Compound, Space group, Case, Method, Remark, Result, experiment
PbSi5N8, Pm, -, PET-OMAD-S+D3(BJ) (machine-learned potential), -, volume per atom 11.2 Å³/atom, -
cubic Ba₂RuNbO₆, "Fm3̄m, cubic", -, SCAN, doubtful: it includes the strain energy of another functional's geometry, formation energy per atom -2.78 eV atom⁻¹, -
trigonal GaAl₂PAs₂, "P3m1, trigonal", pressurized to 4.5 GPa, GGA-PBEsol, -, softest optical mode frequency at q = 0 (negative if unstable) 55.49 cm-1; average high-frequency dielectric constant 9.851, -
rhombohedral Zr₅AsPTe₄, "R3m, rhombohedral", (0001) in-plane biaxial strain of -1%, PBE+D3(BJ), -, a 3.755 Å; length of lattice vector c 61.45 Å; crystallographic density D_x 7.118 g cm⁻³; average distance from each atom to its closest neighbor 2.737 Å; shortest bond length from Zr to its first coordination sphere 2.566 Å; maximum first-shell bond length around zirconium 2.954 Å, -
hexagonal Cs₃MnCo₂F₉, "P6₃/mmc, hexagonal", -, PBE+U, -, net spin moment 0.00 μB per atom, -
rock-salt SnTe, Fm-3m, -, PW91, -, bulk elastic modulus 41 GPa, bulk modulus 42 GPa (rock-salt)
orthorhombic TaNbW₂S₈, "Cmmm, orthorhombic", applied [001]–[100] shear of +1.5%, PET-OMat-S (machine-learned potential), -, strain energy 0.947 meV/atom; tangential stress 1.045 GPa, -
W3PtSi5, Imm2, -, TPSS, -, calculated band gap E_g 0.00 eV, -
InGa3Al2N6, Cm, +1% uniaxial strain along [010], rSCAN, -, effective mass of electrons 0.21 m_0, -
rhombohedral GaS, "R3̄m, rhombohedral", -, vdW-DF-cx, -, modulus of rigidity (Hill average) 22.21 GPa; aggregate Young's modulus Y (VRH) 54.73 GPa; elastic constant C11 103.0 GPa; elastic constant C12 28.17 GPa; elastic constant C13 10.59 GPa, -
trigonal In₂GaAs₃, "P3m1, trigonal", "ordered, space group P3m1, 17% unlike pairs", GGA-PBE, -, volume per atom 27.7 Å³/atom, -
Li2TaVO6, C2/m, -, LDA, -, mean distance d_avg of the 6 nearest atoms from the V site 1.882 Å, -
monoclinic ordered ZrS₁.₅Se₀.₅, "Cm, monoclinic", -, optB86b-vdW, -, calculated band gap E_g 0.18 eV, -
hexagonal ordered W₀.₂₅Mo₀.₇₅N, "P6̄m2, hexagonal", -, GGA-PBEsol, -, electronic density of states near the Fermi level (within about 0.2 eV) 0.360 states/eV per atom, -
monoclinic ordered W₀.₂Mo₀.₈S₂, "Cm, monoclinic", -, GFN1-xTB (tight binding), -, volume per atom 17.5 Å³/atom, -
Pb2SeTe, R-3m, -0.5% biaxial strain in the (0001) plane, r²SCAN, without LO-TO splitting, ω_max(Γ) 125 cm-1, -
Rb2Mg5Sn3, I4/mmm, -, PET-OMAD-S (machine-learned potential), -, volume per atom 29.6 Å³/atom, -
rock-salt SrSe, Fm-3m, at 4 GPa, SCAN, -, volume per atom 28.5 Å³/atom, SrSe (Fm-3m) at ambient pressure: volume 30.23 Å³/atom (diffraction)
NaLaTi2O6, P4/mmm, +1.12% shear strain between [110] and [001], GGA-PBEsol, doubtful, effective mass of electrons 0.60 m_0, -
cubic LaPdCdCu, "F4̄3m, cubic", -, GGA-PBEsol, -, volume per atom 20.1 Å³/atom, -
paraelectric LiNbO3, R-3c, -, GGA-PBEsol, -, relative energy E_rel (reference: R3̄ structure) 0.73 meV/atom, -
cubic Sm₃Ni₄Si₄, "I4̄3m, cubic", -, GGA-PBE, -, formation energy per atom -0.71 eV atom⁻¹, -
rhombohedral ordered Sr₀.₅Ca₀.₅O, "R3̄m, rhombohedral", "under uniaxial strain of +2.4% in the [0001] direction, other dimensions fixed", GGA-PBEsol, -, orientationally averaged effective hole mass (harmonic average) 0.817 m_0, -
trigonal Ga₄N₃As, "P3m1, trigonal", -, GGA-PBE, -, volume per atom 14.3 Å³/atom, -